DFT results

DFT (PBEsol) run on pyrite palladium diselenide finished: mean atomic volume = 19 Å³ per atom [observed: PdSe2 (Pbca): volume = 21.20 Å³/atom (diffraction)]
HSE06 hybrid DFT run on HfNbV₄ (F4̄3m) finished: mean atomic volume = 15 Å³ per atom
MACE-MPA-0+D3(BJ) (machine-learned potential) run on LaScO3 (P-6m2) finished: mean atomic volume = 19 Å³ per atom [observed: LaScO3 (Pnma): volume = 13.31 Å³/atom (diffraction)]
PET-OMAD-S (machine-learned potential) run on MgBeHg₂S₄ (I4̄2m) finished: mean atomic volume = 21 Å³ per atom
r2SCAN meta-GGA run on Li₂HgSiSSe₃ (Cm) finished: mean atomic volume = 23 Å³ per atom
HSE06 hybrid DFT run on Ni₂AuSn₂ (P3m1), at 6 GPa finished: mean atomic volume = 16 Å³ per atom
r2SCAN meta-GGA run on CaAuCd₃ (I4mm) finished: mean atomic volume = 24 Å³ per atom
LAK run on Ga₂AlAsSb₂ (P3m1) finished: mean atomic volume = 28 Å³ per atom